Calculated properties

At the PET-OMat-S (machine-learned potential) level, HfRhPtIn (I-4m2) shows an atomic volume of 17.4 Å3/atom.
At the optB88-vdW level, CaSnTe2 (C2/m) shows an atomic volume of 32.6 Å3/atom.
At the SevenNet-0 (machine-learned potential) level, Sr3CaO4 (Pm-3m) shows an atomic volume of 16.8 Å3/atom.
At the DFT (PBEsol) level, Cu5S2SeTe2 (R3m) shows an atomic volume of 20.0 Å3/atom.
At the HSE06+D3(BJ) level, AuTeH (P-1) shows an atomic volume of 22.4 Å3/atom.
At the DFT (LDA) level, KInS2 (R-3m) shows an atomic volume of 22.5 Å3/atom. In the lab, KInS2 (C2/c) shows a volume of 27.91 Å³/atom (diffraction).
According to DFT (PBEsol), Be3HgS2Se2 (Fmm2) has an atomic volume of 17.8 Å3/atom.
At the vdW-DF-cx level, Cd2Hg2ZnS5 (I-4m2) (-1.5% biaxial strain in the (001) plane) shows an atomic volume of 24.2 Å3/atom.